Simulation summary

| Compound | Symmetry | System | Functional | Remark | V/N [Å³ per atom] | measured |
|---|---|---|---|---|---|---|
| Mg3WPd12 | P4/mmm | - | r²SCAN | - | 15.1 | - |
| MnFe | Cmmm | ε_biax = +1.2% in the (010) plane | r²SCAN | doubtful: it relaxed to a cell whose proportions differ from the given one's by over 8% | 13.3 | - |
| Sb | P4/mmm | - | LDA | - | 27.9 | Sb (R-3m): volume 30.14 Å³/atom (diffraction) |
| Sn | Pm-3n | - | GFN1-xTB (tight binding) | - | 19.9 | Sn (I41/amd): volume 27.05 Å³/atom (diffraction) |
| RbKHgSb | P-3m1 | - | r²SCAN | - | 38.7 | - |
| HfWO4 | C2/m | - | GGA-PBEsol | - | 13.3 | - |
| RbCoBiCl6 | P312 | opposite spins on successive (10-11) layers | r²SCAN | - | 31.5 | - |
| Ta5CN4 | R-3m | at 6 GPa | MACE-MPA-0 (machine-learned potential) | - | 10.9 | - |